DFT (PBEsol) gives ordered ScAs0.5Sb0.5 in R-3m a heat of formation of -1.18 eV atom⁻¹.
PET-OMat-S (machine-learned potential) predicts that NbMoTi4Si2C8 in Pm has a heat of formation of -0.02 eV atom⁻¹.
Experiment gives V2AlC (P63/mmc) a formation enthalpy of -188 kJ/mol (give or take 0.037, at 298 K, from a reaction's equilibrium temperature). RPA@r2SCAN gives vanadium aluminium carbide in R-3m a heat of formation of -0.45 eV atom⁻¹.
Measurements on USb2 (P4/nmm) find a formation enthalpy of -41.5 kcal/mol (298.15 K). rVV10 predicts that uranium diantimonide in P4/nmm (remark: doubtful: it includes the strain energy of another functional's geometry) has a heat of formation of -0.24 eV atom⁻¹.
PET-OMAD-S (machine-learned potential) predicts that RbSrCl3 in P4/mbm has a heat of formation of -2.30 eV atom⁻¹.
PET-OMat-S (machine-learned potential) predicts that LaSc3As4 in Cmmm has a heat of formation of -1.35 eV atom⁻¹.
DFT (PBEsol) predicts that TiW2Mo3Co7 in R3m has a heat of formation of -0.12 eV atom⁻¹.
r2SCAN+D3(BJ) gives WHf2S4Se2 in P3m1 a heat of formation of -1.27 eV atom⁻¹.
MACE-MPA-0 (machine-learned potential) predicts that Sc2S in P-3m1 (remark: doubtful: it includes the strain energy of another functional's geometry) has a heat of formation of -1.21 eV atom⁻¹.
r2SCAN meta-GGA predicts that Ga2In4AsSb5 in Pmm2 has a heat of formation of -0.24 eV atom⁻¹.
DFT (PBEsol) predicts that In4B3As7 in R3m has a heat of formation of 0.24 eV atom⁻¹.
SOGGA11 predicts that Ag8Ge in I4/mmm has a heat of formation of 0.02 eV atom⁻¹.
PET-MAD-S 1.6 (machine-learned potential) gives germanium carbide in P-6m2 a heat of formation of 1.66 eV atom⁻¹.
r2SCAN meta-GGA gives Zn2Si2P3Sb in C2 a heat of formation of -0.26 eV atom⁻¹.
MS2 gives Li2BaSnSTeSe2 in Cm (remark: doubtful: it includes the strain energy of another functional's geometry) a heat of formation of -1.22 eV atom⁻¹.
HSE06 hybrid DFT gives Hf3Ga2 in P4/mbm (remark: doubtful: it includes the strain energy of another functional's geometry) a heat of formation of -0.49 eV atom⁻¹.
mBEEF gives SrMg2Sb2O8 in R-3 (remark: doubtful: it includes the strain energy of another functional's geometry) a heat of formation of -2.21 eV atom⁻¹.
OFR2 predicts that Al2Ge2O7 in P43212 (remark: doubtful: it includes the strain energy of another functional's geometry) has a heat of formation of -2.15 eV atom⁻¹.
DFT-LDA predicts that Sr3In2O5Se in P4/mmm has a heat of formation of -2.42 eV atom⁻¹.
r2SCAN meta-GGA gives W3MoCu2Al10 in P4/mmm a heat of formation of -0.22 eV atom⁻¹.
MACE-MPA-0 (machine-learned potential) gives LaPd2P in Cmmm a heat of formation of -1.00 eV atom⁻¹.
MS-PBEl predicts that C7H5IO2 in P21 (remark: doubtful: it includes the strain energy of another functional's geometry) has a heat of formation of -0.17 eV atom⁻¹.
DFT-LDA predicts that Mn4CuAl5 in P4/mmm (remark: doubtful: it includes the strain energy of another functional's geometry) has a heat of formation of -0.18 eV atom⁻¹.
r2SCAN meta-GGA gives TaRu5Si4 in P4/mmm a heat of formation of -0.62 eV atom⁻¹.